According to r2SCAN, AgAu2In in P4/mmm (remark: without LO-TO splitting) has a highest zone-center phonon of 141 cm⁻¹.
According to r2SCAN, GaGeIO₆ in P312, #149 has a calculated smallest direct gap of 1.702 eV.
At the r2SCAN level, AgTi in P6̄m2, #187 shows a volume of 17.3 Å³ per atom. Measurements on AgTi (P4/mmm) find a volume of 17.17 Å³/atom (diffraction).
At the PBEsol level, silver tetraiodomercurate in P4̄2m, #111 shows an elastic constant C13 of 14.36 GPa, an elastic constant C33 of 21.35 GPa, an elastic constant C44 of 10.11 GPa, a Poisson's ratio (Hill average) of 0.328, a longitudinal speed of sound in a polycrystal of 1.992 km/s and a transverse speed of sound in a polycrystal of 1.007 km/s.
At the PBEsol level, TaWTi₂Si₄ in Pmm2, #25 shows a bulk modulus of 177 GPa.
At the PBEsol level, BaLaAuTe₃ in Cmcm, #63 shows a hole mass (harmonic mean over directions) of 0.286 m_e, a shear modulus (Hill average) of 13.77 GPa, a Young's modulus (Hill average) of 36.83 GPa, a Poisson's ratio (Hill average) of 0.337 and a longitudinal speed of sound in a polycrystal of 2.769 km/s.
At the r2SCAN level, RbReCl6 in R-3 (+1% biaxial strain in the (10-10) plane) shows a calculated band gap of 0.00 eV.
According to BLYP, Rh₂In₂Sn in P3̄m1, #164 has a lowest optical phonon at the zone centre (negative if imaginary) of 84.62 cm⁻¹.